Crystal, Symmetry, Case, Method, Calculated bandgap [eV], lab value
Hg8SSeTe6, Pmm2, -, PBE, 0.00, -
V2NbC3, Immm, -, PBE, 0.00, -
CaI2, Pnnm, -, HSE06@PBE, 4.73, CaI2 (P-3m1): band gap = 6.0 eV
Ba2ZrTiO6, P4mm, -, revPBE, 2.49, "Ba2ZrTiO6 (alloy, Pm-3m): band gap = 3.3 eV (diffuse reflectance)"
Zn6S4TeSe, R3, -, HSE06@PBE, 2.52, -
CdAlInO4, Imma, -, HSE06@PBE, 2.83, -
AlGaTlP3 (010) surface, Imm2, 8.0 Å film, PBE, 1.13, -
CuPt-ordered GaP0.5As0.5 (11-20) surface, -, 5.9 Å film, PBEsol+D3(BJ), 0.34, "bulk GaP0.5As0.5 (alloy, F-43m): band gap = 2.0 eV (300 K)"